Calculated properties

Within SevenNet-l3i5 (machine-learned potential), Mg3SiO5 [P4/nmm] is found to have an elastic modulus C44 of 93.62 GPa, a highest zone-center phonon frequency of the computed cell of 982.5 cm-1, a ν_H of 0.273, a longitudinal wave velocity of the polycrystalline aggregate of 8.666 km s⁻¹, a transverse sound velocity v_t of the polycrystalline aggregate of 4.842 km s⁻¹ and an elastic Debye temperature θ_D of 726.9 K.
Within PBEsol, Al2NP [R3m] is found to have an elastic modulus C44 of 47.77 GPa, a ν_H of 0.325, a calculated Vickers hardness (empirical relation) of 6.520 GPa, a longitudinal wave velocity of the polycrystalline aggregate of 7.800 km s⁻¹, a transverse sound velocity v_t of the polycrystalline aggregate of 3.973 km s⁻¹ and an elastic Debye temperature θ_D of 537.2 K.
ScIn2AlO6 [R3] was studied in MACE-MPA-0+D3(BJ) (machine-learned potential), where its elastic modulus C44 equals 77.97 GPa and its ν_H equals 0.300.
Within PET-OMat-S (machine-learned potential), InGa4AlN6 [P3m1] is found to have an elastic modulus C44 of 84.47 GPa, a ν_H of 0.245 and a calculated Vickers hardness (empirical relation) of 14.97 GPa.
Within SevenNet-l3i5 (machine-learned potential), PtCoOSe [R3m] is found to have an elastic modulus C44 of 19.76 GPa.
Cs5AgS3 [P-62m] was studied in PET-OMAD-S+D3(BJ) (machine-learned potential), where its elastic modulus C44 equals 1.85 GPa, its highest zone-center phonon frequency of the computed cell equals 255.8 cm-1, its ν_H equals 0.387, its longitudinal wave velocity of the polycrystalline aggregate equals 2.150 km s⁻¹, its transverse sound velocity v_t of the polycrystalline aggregate equals 0.924 km s⁻¹ and its elastic Debye temperature θ_D equals 94.72 K.
Lu5Sc3Te [P-62m] was studied in SevenNet-0 (machine-learned potential), where its elastic modulus C44 equals 10.09 GPa, its highest zone-center phonon frequency of the computed cell equals 142.2 cm-1, its mixing energy relative to Lu8Te and Sc8Te in the P-62m structure equals 7.786 meV per atom, its ν_H equals 0.390, its longitudinal wave velocity of the polycrystalline aggregate equals 3.097 km s⁻¹ and its transverse sound velocity v_t of the polycrystalline aggregate equals 1.314 km s⁻¹.
Within PET-OMat-S (machine-learned potential), CaMnCoP2 [I-4m2] is found to have an elastic modulus C44 of 77.28 GPa, a ν_H of 0.138, a longitudinal wave velocity of the polycrystalline aggregate of 5.890 km s⁻¹, a transverse sound velocity v_t of the polycrystalline aggregate of 3.818 km s⁻¹ and an elastic Debye temperature θ_D of 508.3 K.
CsTlClI [P4mm] was studied in PET-OMat-S (machine-learned potential), where its elastic modulus C44 equals 1.33 GPa.
As measured, GeO2 (P3121) has a C44 of 37 GPa (single crystal, Brillouin scattering), a longitudinal speed of sound of 4.1 km/s (α-quartz, polycrystal) and a transverse speed of sound of 2.55 km/s (α-quartz, polycrystal). As measured, GeO2 (amorphous, vitreous) has a Poisson's ratio of 0.19 (77 K). As measured, GeO2 (tetragonal, P42/mnm) has a Debye temperature of 870 K. alpha-quartz GeO2 was studied in r2SCAN, where its elastic modulus C44 equals 34.64 GPa, its ν_H equals 0.230, its longitudinal wave velocity of the polycrystalline aggregate equals 4.270 km s⁻¹, its transverse sound velocity v_t of the polycrystalline aggregate equals 2.528 km s⁻¹ and its elastic Debye temperature θ_D equals 349.4 K.
In4GaP2As3 [R3m] was studied in PBEsol (remark: doubtful), where its elastic modulus C44 equals 25.87 GPa, its ν_H equals 0.312, its calculated Vickers hardness (empirical relation) equals 3.949 GPa, its longitudinal wave velocity of the polycrystalline aggregate equals 4.287 km s⁻¹, its transverse sound velocity v_t of the polycrystalline aggregate equals 2.241 km s⁻¹ and its elastic Debye temperature θ_D equals 251.9 K.
Within SevenNet-0 (machine-learned potential), CoNiCu2 [I-4m2] is found to have an elastic modulus C44 of 62.73 GPa, a ν_H of 0.375, a longitudinal wave velocity of the polycrystalline aggregate of 5.052 km s⁻¹, a transverse sound velocity v_t of the polycrystalline aggregate of 2.259 km s⁻¹ and an elastic Debye temperature θ_D of 337.3 K.
Within r2SCAN, Cd2HgSe2S [P3m1] is found to have an elastic modulus C44 of 13.08 GPa, a highest zone-center phonon frequency of the computed cell of 284.7 cm-1, a ν_H of 0.371, a longitudinal wave velocity of the polycrystalline aggregate of 3.477 km s⁻¹, a transverse sound velocity v_t of the polycrystalline aggregate of 1.574 km s⁻¹ and an elastic Debye temperature θ_D of 174.2 K.
Within MACE-MPA-0 (machine-learned potential), In2AlGaO6 [R3] is found to have an elastic modulus C44 of 72.92 GPa, a ν_H of 0.291, a longitudinal wave velocity of the polycrystalline aggregate of 6.583 km s⁻¹, a transverse sound velocity v_t of the polycrystalline aggregate of 3.571 km s⁻¹ and an elastic Debye temperature θ_D of 533.5 K.
RuCu2Al6 [P-3m1] was studied in PET-MAD-S 1.6 (machine-learned potential), where its elastic modulus C44 equals 46.57 GPa, its ν_H equals 0.299, its longitudinal wave velocity of the polycrystalline aggregate equals 6.189 km s⁻¹, its transverse sound velocity v_t of the polycrystalline aggregate equals 3.314 km s⁻¹ and its elastic Debye temperature θ_D equals 435.2 K.
BeGePAs [R3m] was studied in PET-OMat-S (machine-learned potential), where its elastic modulus C44 equals 47.68 GPa.
Ge3Sn3N8 [P-6] was studied in MACE-MPA-0 (machine-learned potential), where its elastic modulus C44 equals 38.71 GPa and its highest zone-center phonon frequency of the computed cell equals 729.2 cm-1.
MgZnGe2O6 [R3] was studied in SevenNet-l3i5 (machine-learned potential), where its elastic modulus C44 equals 47.19 GPa, its ν_H equals 0.309, its longitudinal wave velocity of the polycrystalline aggregate equals 6.887 km s⁻¹, its transverse sound velocity v_t of the polycrystalline aggregate equals 3.623 km s⁻¹ and its elastic Debye temperature θ_D equals 555.7 K.
Within SevenNet-0 (machine-learned potential), Mg2Hf3O8 [P63mc] is found to have an elastic modulus C44 of 34.01 GPa and a ν_H of 0.303.
Cd2AsI [P3m1] was studied in PET-OMAD-S+D3(BJ) (machine-learned potential), where its elastic modulus C44 equals 2.59 GPa and its ν_H equals 0.377.
Ge3Si3N8 [P31c] was studied in SevenNet-l3i5 (machine-learned potential), where its elastic modulus C44 equals 98.00 GPa, its ν_H equals 0.264 and its calculated Vickers hardness (empirical relation) equals 15.38 GPa.
Within SevenNet-l3i5 (machine-learned potential), Rh3Co7 [P3m1] is found to have an elastic modulus C44 of 59.12 GPa and a ν_H of 0.339.
ScBi2FeO6 [R3] was studied in r2SCAN (remark: not the ground state), where its elastic modulus C44 equals 34.32 GPa, its largest single-site spin moment (m_max) equals 3.869 μ_B, its ν_H equals 0.323, its longitudinal wave velocity of the polycrystalline aggregate equals 4.374 km s⁻¹, its transverse sound velocity v_t of the polycrystalline aggregate equals 2.235 km s⁻¹ and its elastic Debye temperature θ_D equals 315.7 K.
Within SevenNet-l3i5 (machine-learned potential), MnFeNi [I4mm] is found to have an elastic modulus C44 of 161.9 GPa.